Calculated properties

[DFT-r2SCAN] CuGeO₃ (C2/m, #12) (remark: not the ground state; doubtful: it includes the strain energy of another functional's geometry): formation energy per atom = -1.3 eV atom⁻¹
[DFT-r2SCAN] (1 0 1) Co₂Al₃ surface (I4/mmm, #139), 8.6 Å film: total magnetic moment per atom = 0.4 μB/atom
[DFT-PBEsol] Sc₅Ga₃ (C2/m, #12), Al incorporated on the Ga sublattice (site 2 of 2), 1 in 12: average DOS within approximately ±0.4 eV of the Fermi level = 0.997 states/eV per atom
[DFT-PBEsol] Ca₂SnO₄ (Pbam, #55), Hf incorporated on the Sn sublattice, 1 in 4: calculated largest gap near EF = 2.868 eV, calculated energy of the lowest unoccupied state relative to the highest occupied state = 2.868 eV; vs measured: undoped Ca2SnO4 (Pbam): band gap = 5.05 eV
[DFT-r2SCAN] MoCoGe₄ (Pmc2₁, #26): formation energy per atom = 0.0 eV atom⁻¹
[PET-OMat-S (machine-learned potential)] β-PbO2 (P42/mnm): average volume per atom = 15 Å^3/atom; vs measured: volume = 13.88 Å³/atom (diffraction)
[DFT-HSE06] Ge4Se5O3 (P1): calculated E_gap = 2.6 eV
[DFT-r2SCAN] Ti₂NbSb, (110) slab, about 10 Å thick (on the ordered crystal's own axes), with As for the outermost Sb: average DOS within approximately ±0.2 eV of the Fermi level = 0.923 states/eV per atom
[DFT-r2SCAN] La₆Ag₅Al, (010) slab, about 8 Å thick ({110} on the underlying cubic axes): average DOS within approximately ±0.2 eV of the Fermi level = 0.968 states/eV per atom
[HSE06+D3(BJ)] Ta₂CSb₂ (R-3m, #166), Nb incorporated on the Ta sublattice, 1 in 14: average DOS within approximately ±0.4 eV of the Fermi level = 0.365 states/eV per atom
[DFT (LDA)] InSbS (Cm, #8), two-dimensional structure, 1 layer: hole eff. mass (directional harmonic avg.) = 0.888 m_0
[SevenNet-0 (machine-learned potential)] (1 1 0) η-Mn₃N₂ surface (I4/mmm, #139), 5.9 Å film (remark: not the ground state): surface energy σ = 0.8 J m⁻²
[PET-MAD-S 1.6 (machine-learned potential)] MgHf2C (R3m): arithmetic mean of the Voigt and Reuss shear moduli = 50.78 GPa, VRH Young's modulus = 126.8 GPa, elastic stiffness c11 = 197.3 GPa, elastic stiffness c12 = 40.37 GPa, elastic stiffness c13 = 34.20 GPa, elastic stiffness c33 = 151.8 GPa
[PET-MAD-S 1.6 (machine-learned potential)] GaAl₄P₂As₃ (I-4m2, #119): elastic stiffness c44 = 55.89 GPa, ν (Hill average) = 0.250, Vickers hardness predicted by an empirical model = 6.495 GPa, polycrystalline P-wave velocity = 6.051 km s⁻¹, aggregate shear-wave velocity VS = 3.494 km s⁻¹, θD^el = 412.9 K
[WC] (1 1 0) Nb₃Au surface (P4/mmm, #123), 11.9 Å film (remark: doubtful: it includes the strain energy of another functional's geometry): surface energy σ = 2.1 J m⁻²
[DFT-PBEsol] (1 0 0) Zr₂ZnAl surface (I4/mmm, #139), 4.3 Å film: average DOS within approximately ±0.2 eV of the Fermi level = 1.727 states/eV per atom
[MACE-MPA-0 (machine-learned potential)] NaBe₂Zn₂P₃ (C2/m, #12): average volume per atom = 17 Å^3/atom
[DFT-r2SCAN] Sr₄Te₃Se₅ (P1, #1): hole eff. mass (directional harmonic avg.) = 1.003 m_0, enthalpy of mixing ΔH_mix from the C2/c end members SrSe₂ and SrTe₂ = 18.03 meV atom⁻¹
[r2SCAN+SOC] MoCu3Te4 (P-43m), I substituting for Te, 1 in 16: average DOS within approximately ±0.4 eV of the Fermi level = 0.718 states/eV per atom
[DFT-HSE06] HfTi₅N₅ (C2/m, #12), Nb incorporated on the Hf sublattice, 1 in 4: average DOS within approximately ±0.4 eV of the Fermi level = 0.359 states/eV per atom
[DFT-HSE06] (1 0 0) LaIrRhAs₂ surface (P4/nmm, #129), 8.6 Å film (remark: doubtful: it includes the strain energy of another functional's geometry): surface energy σ = 1.1 J m⁻²
[DFT-r2SCAN] BiGaO3 (P21/c), Mg substituting for Ga, 1 in 8: net μ_spin per cell = 1 Bohr magnetons, largest atomic spin magnetic moment = 0.203 Bohr magnetons
[DFT-PBEsol] YZnSbO (P4/nmm, #129), neutral Sb self-interstitial, 32-atom cell: calculated energy of the lowest unoccupied state relative to the highest occupied state = 0.000 eV
[DFT-r2SCAN] RbKSb₂S₄ (C2, #5), neutral Rb vacancy defect, 32-atom cell, from the pure elements: formation energy E_f = 3.7 eV